the Cu-Ag compound Cu8Ag (#71) was studied in DFT (r2SCAN), where its shear modulus equals 50 GPa and its Young's modulus equals 135 GPa. double perovskite La2NiIrO6 was studied in r²SCAN+U, where its volume equals 12 Å³/atom. Within DD-RSH-CAM with spin-orbit coupling, RbCdGeAs2 (#2) is found to have a theoretical excess of the least direct gap over the band gap by DD-RSH-CAM of 0.10 eV. Within DFT (r2SCAN), Zr2TiC3 (zirconium titanium carbide) (#164) is found to have a density of 6.09 g/cm³, an energy above competing phases of 56 meV/atom, a cohesive energy of 7.42 eV/atom and a states at Fermi level of 0.13 per eV per atom. fluorite-type SrCl2 (Fm-3m) was studied in DFT (r2SCAN), where its density equals 3.08 g/cm³, its energy above competing phases equals -270 meV/atom and its cohesive energy equals 4.32 eV/atom. In the lab, it shows a density of 3.052 g/cm³ (fluorite, 300 K, X-ray) and a cohesive energy of 295.2 kcal/mol. Within r²SCAN+rVV10, m-GaTe is found to have a bulk modulus of 24 GPa. Measurements on it find a bulk modulus of 30 GPa (lattice constants under pressure). Within DFT (r2SCAN), Li8MnO6 (lithium manganese oxide) (#148) is found to have a magnetic moment of 0.0 μB/atom. Within r²SCAN+rVV10, the CaB2C2 (001) surface (#140) is found to have a surface energy of 1.6 J/m2. ZnTiNb2O8 (zinc titanium niobium oxide) (#3) was studied in G0W0 with spin-orbit coupling, where its theoretical band gap equals 4.3 eV. LiZrAs (lithium zirconium arsenide) (#129) was studied in DFT (r2SCAN), where its relative energy of the half-Heusler form equals 352 meV per atom. MgSeO3 (#62) was studied in diffusion Monte Carlo on cohesion (with LDA's fixed nodes, against r²SCAN), where its correction by diffusion Monte Carlo to the cohesive energy equals -0.14 eV per atom. C15 HfMo2 was studied in DFT (r2SCAN), where its density equals 11.43 g/cm³, its energy above competing phases equals -117 meV/atom, its cohesive energy equals 6.04 eV/atom and its states at Fermi level equals 0.47 per eV per atom. As measured, HfMo2 (phase not stated) has a density of 11.5 g/cm³ (approximate).